Simulation summary

Task: estimate the DFT-r2SCAN result for Pd2As in Cmc21 (biaxially strained by -1.5% in the (001) plane).
Answer: unit cell dimension a 3.354 Å, lattice parameter b 16.63 Å, unit-cell parameter c 6.669 Å, density 10.28 g/cc, mean NN distance 2.532 Å and d_min(As–first shell) 2.497 Å
As measured, Pd2As (Cmc21) has a = 3.245, b = 16.844, c = 6.576 Å (diffraction, on the paper's own axes). As measured, unstrained Pd2As (palladoarsenide, P2/m) has a density of 10.54 g/cm³ (X-ray density).